Computed values

lanthanum sesquisulfide (La2S3) (Pnma, orthorhombic) by PET-OMAD-S (machine-learned potential) -> volume per atom 24.7 Å³/atom; vs measured: volume 25.78 Å³/atom (diffraction)
Ag (Fm-3m) by DFT (LDA) -> volume per atom 16.1 Å³/atom; vs measured: volume 17.05 Å³/atom (293 K, diffraction)
sodium hydride (NaH) (Fm-3m, cubic) by PET-OMAD-S (machine-learned potential) -> volume per atom 13.8 Å³/atom; vs measured: volume 14.53 Å³/atom (diffraction)
β-yttrium pyrosilicate by DFT-PBEsol -> volume per atom 13.0 Å³/atom; vs measured: volume 12.92 Å³/atom (280 K, diffraction)